2H-MoSSe, neutral Se-on-S antisite defect (Se_S), 24 atoms per supercell
functional: DFT-HSE06
theoretical max. energy gap near E_F: 1.300 eV
theoretical ε(lowest unoccupied) − ε(highest occupied): 1.300 eV
measured: MoSSe (P3m1): optical gap 1.68 eV (film, 1 layer, photoluminescence)

WTeO6 in R-3, (0001) biaxial strain ε_∥ = +1%, ordered-cell indexing
functional: DFT-PBEsol
theoretical max. energy gap near E_F: 1.327 eV
theoretical ε(lowest unoccupied) − ε(highest occupied): 1.327 eV

LiSiNO in Pca21, neutral N vacancy, 32-atom cell
functional: HSE06@PBE
theoretical max. energy gap near E_F: 2.302 eV
theoretical ε(lowest unoccupied) − ε(highest occupied): 1.635 eV
total spin moment per cell: 1 Bohr magnetons
maximum local spin moment: 0.172 Bohr magnetons

Mg3SSe2 in P-3m1, Al incorporated on the Mg sublattice (Al_Mg) (next to 6 Se), 16.7% Al doping
functional: PBE0
remark: doubtful: the moment doesn't fit the electron count, so bands are partly filled on this k-mesh
theoretical max. energy gap near E_F: 1.041 eV
theoretical ε(lowest unoccupied) − ε(highest occupied): 0.000 eV
total spin moment per cell: 0.500 Bohr magnetons
maximum local spin moment: 0.144 Bohr magnetons

ordered In0.5Ga0.5Se in R3m, Zn incorporated on the In sublattice (Zn_In), 1/7 substitution
functional: PBE+D3(BJ)
theoretical max. energy gap near E_F: 0.210 eV
theoretical ε(lowest unoccupied) − ε(highest occupied): 0.000 eV

zinc-blende CdTe in F-43m, P substituting for Te, 1 in 16
functional: DFT-PBE
theoretical max. energy gap near E_F: 0.614 eV
theoretical ε(lowest unoccupied) − ε(highest occupied): 0.000 eV
measured: undoped CdTe (cubic, F-43m): band gap 1.45 eV

Ge2As2Te5 in P-3m1
functional: DFT (LDA)
theoretical max. energy gap near E_F: 0.311 eV
theoretical ε(lowest unoccupied) − ε(highest occupied): 0.311 eV

ordered Hf0.5Ti0.5Cl4 in P2
functional: DFT (LDA)
theoretical max. energy gap near E_F: 2.233 eV
theoretical ε(lowest unoccupied) − ε(highest occupied): 2.233 eV

ordered W0.5Mo0.5Te2 in P-6m2, neutral interstitial H atom (H_i), 24 atoms per supercell
functional: optB88-vdW
theoretical max. energy gap near E_F: 0.637 eV
theoretical ε(lowest unoccupied) − ε(highest occupied): 0.000 eV

zincblende aluminium nitride, Cd incorporated on the Al sublattice (Cd_Al), 1/27 substitution
functional: DFT-PBE
theoretical max. energy gap near E_F: 2.802 eV
theoretical ε(lowest unoccupied) − ε(highest occupied): 0.000 eV
measured: undoped AlN (zinc blende, F-43m): band gap 5.34 eV (indirect)

InGaAlAs3 in Cm
functional: PBEsol0
theoretical max. energy gap near E_F: 1.920 eV
theoretical ε(lowest unoccupied) − ε(highest occupied): 1.920 eV

K3As in P63/mmc
functional: HSE06+D3(BJ)
theoretical max. energy gap near E_F: 0.771 eV
theoretical ε(lowest unoccupied) − ε(highest occupied): 0.771 eV

ordered Ge0.75Si0.25 in C2/m, neutral Si-on-Ge antisite defect (Si_Ge) (next to 4 Ge), +1% biaxial strain in the (11-20) plane, 32-atom supercell
functional: PBEsol0
theoretical max. energy gap near E_F: 1.338 eV
theoretical ε(lowest unoccupied) − ε(highest occupied): 1.338 eV

ordered Mg0.2Zn0.8O in I-4, neutral O vacancy defect (v_O) (next to 4 Zn), 40 atoms per supercell
functional: RPBE
theoretical max. energy gap near E_F: 1.901 eV
theoretical ε(lowest unoccupied) − ε(highest occupied): 1.901 eV
measured: Mg0.2Zn0.8O (alloy, wurtzite, P63mc): optical gap 3.75 eV (film, 300 K, nominal composition, Mg fraction 0.1725 by EDX, Tauc plot of absorption)

Al2Se2ClBr in Pmm2, (001) biaxial strain ε_∥ = -1.2%, ordered-cell indexing
functional: PBE+D3(BJ)
theoretical max. energy gap near E_F: 1.075 eV
theoretical ε(lowest unoccupied) − ε(highest occupied): 1.075 eV

rock-salt ZnO in Fm-3m, neutral O vacancy, 32-atom cell
functional: LDA (VWN)
theoretical max. energy gap near E_F: 1.241 eV
theoretical ε(lowest unoccupied) − ε(highest occupied): 1.241 eV
measured: undoped ZnO (phase not stated): band gap 3.2 eV (probably optical gap)

zirconium(IV) silicate (ZrSiO4) in Imm2, neutral O vacancy defect (v_O) (site 2 of 4), 36 atoms per supercell
functional: r2SCANh
theoretical max. energy gap near E_F: 5.449 eV
theoretical ε(lowest unoccupied) − ε(highest occupied): 5.449 eV
measured: undoped ZrSiO4 (I41/amd): band gap 7.1 eV (estimate from synchrotron-excited luminescence spectra)

RbCOF3 in P21/c
functional: revPBE
theoretical max. energy gap near E_F: 6.304 eV
theoretical ε(lowest unoccupied) − ε(highest occupied): 6.304 eV

thenardite (disodium sulfate) in Fddd, Pt incorporated on the Na sublattice (Pt_Na), 1/8 substitution
functional: DFT-r2SCAN
theoretical max. energy gap near E_F: 1.690 eV
theoretical ε(lowest unoccupied) − ε(highest occupied): 1.690 eV

NaLiNb2O6 in R3, Mg substituting for Li, 1 in 4
functional: RPBE
theoretical max. energy gap near E_F: 2.765 eV
theoretical ε(lowest unoccupied) − ε(highest occupied): 0.000 eV

Ga4TeSe2S in P2/m, Cl incorporated on the Te sublattice (Cl_Te), 25% Cl doping
functional: PBE+D3(BJ)
remark: doubtful
theoretical max. energy gap near E_F: 0.413 eV

CaGe2O5 in P-1
functional: PBE0
theoretical max. energy gap near E_F: 4.901 eV
theoretical ε(lowest unoccupied) − ε(highest occupied): 4.901 eV

ordered Hf0.75Ti0.25O2 in Fmm2
functional: RPBE
theoretical max. energy gap near E_F: 3.404 eV
theoretical ε(lowest unoccupied) − ε(highest occupied): 3.404 eV

LaY2LuO6 in P3m1
functional: DFT-HSE06
theoretical max. energy gap near E_F: 5.551 eV
theoretical ε(lowest unoccupied) − ε(highest occupied): 5.551 eV